Computed values

compound  space group  system  theory  mean atomic volume [Å³ per atom]  measured
CaHOF  R3m  -0.8% biaxial strain parallel to (0001)  PBEsol  13.2  -
ordered Sn0.25Si0.25Ge0.5  P3m1  under 3 GPa  PBEsol+SOC  23.9  -
W2ZnO4  Fd-3m  -  r2SCAN  11.1  -
lithium aluminum disulfide (LiAlS2)  R-3m  -  r2SCAN+D4  19.3  -
YScSn2  Amm2  -  r2SCAN  25.7  -
AsS5F  P1  -  HSE06+D3(BJ)  22.4  -
fluorite-type AuIn2  -  +0.8% axial strain in the [111] direction  r2SCAN  23.7  unstrained AuIn2 (Fm-3m): volume = 22.91 Å³/atom (diffraction)
silicon (Si)  C2/m  +1.5% biaxial strain parallel to (001)  PET-OMAD-S (machine-learned potential)  21.2  unstrained Si (Fd-3m): volume = 20.02 Å³/atom (diffraction)